Benchmark for Li2SrGeS4 (I-42m)

Volume. In the lab it is 20.73 Å³/atom (293 K, diffraction). Calculations give 21.38 Å³/atom with GGA-PBE, 20.72 Å³/atom with r2SCAN+rVV10, 20.82 Å³/atom with rev-vdW-DF2, 19.77 Å³/atom with DFT-LDA, 20.38 Å³/atom with PET-OMAD-S (machine-learned potential), 21.03 Å³/atom with PBE+D3, 21.41 Å³/atom with PET-OMat-S (machine-learned potential), 19.79 Å³/atom with HSE06+D3, 20.39 Å³/atom with GGA-PBEsol, 21.01 Å³/atom with HSE, 20.43 Å³/atom with OFR2, 21.03 Å³/atom with PET-MAD-S 1.6 (machine-learned potential) and 21.05 Å³/atom with r²SCAN.

Band gap. In the lab it is 3.75 eV (powder, optical absorption edge). Calculations give 4.05 eV with an optimally tuned hybrid with spin-orbit coupling, 3.66 eV with GW (G0W0@PBE), 3.98 eV with DD-r2SCANH with spin-orbit coupling, 2.56 eV with r²SCAN, 4.15 eV with r2SCAN0, 2.07 eV with GGA-PBE, 4.27 eV with QSGW with the vertex, 1.85 eV with DFT-LDA, 4.05 eV with GW (G0W0@r2SCAN), 3.19 eV with HSE06+D3, 1.97 eV with GGA-PBEsol, 2.13 eV with PBE+D3, 3.95 eV with DSH and 3.24 eV with HSE.

Lattice constant c. In the lab it is 7.751 Å (tetragonal). Calculations give 7.857 Å with HSE, 7.569 Å with DFT-LDA and 7.671 Å with GGA-PBEsol.

Lattice constant a. In the lab it is 6.542 Å (293 K, diffraction). Calculations give 6.453 Å with DFT-LDA, 6.524 Å with GGA-PBEsol and 6.542 Å with HSE.

Density. In the lab it is 3.027 g/cm³ (tetragonal, X-ray density). Calculations give 3.03 g/cm³ with r2SCAN+rVV10, 2.98 g/cm³ with r²SCAN, 3.186 g/cm³ with DFT-LDA, 2.94 g/cm³ with GGA-PBE, 3.02 g/cm³ with rev-vdW-DF2, 3.075 g/cm³ with GGA-PBEsol, 3.17 g/cm³ with HSE06+D3 and 2.99 g/cm³ with HSE.